Simulation summary

In the lab, MnCO3 (R-3c) shows a C11 of 224 GPa (Brillouin scattering), a C12 of 93 GPa (Brillouin scattering) and a C13 of 76 GPa (Brillouin scattering). At the RPBE level, rhodochrosite (MnCO₃) (R3̄c) shows a rigidity modulus μ of the isotropic aggregate of 35.6 GPa, an E (polycrystalline average) of 93.6 GPa, an effective isotropic Poisson ratio of 0.313, a stiffness matrix element C11 of 163 GPa, a stiffness matrix element C12 of 73.4 GPa and a stiffness matrix element C13 of 50.4 GPa.
According to r2SCAN+rVV10, CuCd(SeO₃)₂ (P2₁/c) (remark: in its own antiferromagnetic order) has a magnetization M of 0.00 Bohr magnetons per atom.